DFT results

Formula  Symmetry  Case  Method  Remark  Atomic volume [Å³/atom]  lab value
stannite Cu2HgS4Sn  -  -2% biaxial strain in the (001) plane  PET-OMat-S (machine-learned potential)  -  21.5  -
tetragonal zinc aluminum telluride (ZnAl2Te4)  P-42m  -  GGA-PBEsol  -  29.8  -
rhombohedral C2Nb2SiTa2  R3m  R3m order with 14% unlike pairs  GGA-PBEsol  -  13.8  -
hexagonal Cu-Sn compound Cu3Sn  P63/mmc  +1.2% biaxial strain in the (11-20) plane  GGA-PBEsol  -  14.0  unstrained Cu3Sn (Cmcm): volume = 14.29 Å³/atom (293 K, diffraction)
tetragonal Cd5OTe4  I-4m2  -  r²SCAN  -  30.2  -
trigonal strontium bismuth oxide (SrBi2O6)  P-31m  at 5 GPa  r²SCAN  -  15.2  SrBi2O6 (P-31m) at ambient pressure: volume = 15.77 Å³/atom (diffraction)
hexagonal manganese silicide (Mn5Si3)  P63/mcm  -  PET-MAD-S 1.6 (machine-learned potential)  -  10.9  volume = 12.44 Å³/atom (diffraction)
CaTlInPbCl6  R3  -  PET-OMat-S (machine-learned potential)  -  33.1  -
orthorhombic Fe-Ir-Ni compound FeIr3Ni2  Cmmm  -  GGA-PBEsol  -  12.4  -
trigonal Rh-Sn compound RhSn4  P3121  -  GGA-PBEsol  -  22.8  -
orthorhombic V-W-Sn compound V4W4Sn  Imm2  at 4 GPa  GGA-PBEsol  -  14.8  -
cubic Ti-Mn-Fe compound Ti2MnFe  Pm-3m  -  r²SCAN  doubtful  13.1  -
triclinic C14H10In2Cl4O4  P-1  -  r2SCAN+D3(BJ)  -  12.9  -
orthorhombic Pt-Au-Ag compound PtAu2Ag4  Cmmm  -  MACE-MPA-0 (machine-learned potential)  -  17.9  -
NiAs-type IrSn  P63/mmc  +1.5% biaxial strain in the (11-20) plane  BEEF-vdW  -  20.4  unstrained IrSn (P63/mmc): volume = 19.05 Å³/atom (diffraction)
SnGe  Amm2  -0.5% uniaxial strain along [100]  PET-OMAD-S (machine-learned potential)  -  22.7  -
hexagonal Sr-Mg-Al compound SrMgAl4  P6/mmm  -  PET-OMat-S (machine-learned potential)  -  22.8  -
orthorhombic lanthanum gallium oxide (LaGaO3)  Imma  -  GGA-PBEsol  -  11.7  LaGaO3 (Pnma): volume = 11.74 Å³/atom (diffraction)
GdSbO4  P2/c  -  PET-OMat-S (machine-learned potential)  -  13.4  -
triclinic AlAs4BGa6N4  P1  +1.5% biaxial strain in the (001) plane  GGA-PBEsol  -  15.8  -
Ba2Fe2OSe2F2  I4/mmm  -  CHGNet 0.3.0 (machine-learned potential)  -  20.1  volume = 19.08 Å³/atom (293 K, diffraction)
monoclinic Ir-Sn compound Ir3Sn4  C2/m  -3.6% uniaxial strain along [100]  GGA-PBEsol  -  19.6  -
monoclinic AsBrTe  P21/m  -  rev-vdW-DF2  -  29.4  -
SrO2  I4/mmm  -  HSE  -  14.0  volume = 13.76 Å³/atom (diffraction)
Hf2PdN  Cmcm  +2% uniaxial strain along [100]  r²SCAN  -  15.1  -
orthorhombic GeO8Sn3  Immm  -0.8% biaxial strain in the (001) plane  r²SCAN  -  11.3  -
triclinic C12H10Br2CdN2O4  P-1  -  rVV10  -  11.6  -
rhombohedral C5N4  R3c  -  PET-OMat-S+D3(BJ) (machine-learned potential)  -  14.5  -
TaRhAuZn  I-4m2  -  GGA-PBEsol  -  15.1  -
rhombohedral Mn6STe5  R3  +1.6% uniaxial strain along [11-20]  HSE  -  23.9  -
tetragonal Ba2HP  P4/nmm  -  r2SCANh  -  27.5  -
orthorhombic calcium copper oxide (Ca3Cu2O5)  Immm  +1% biaxial strain in the (010) plane  r²SCAN  -  12.4  -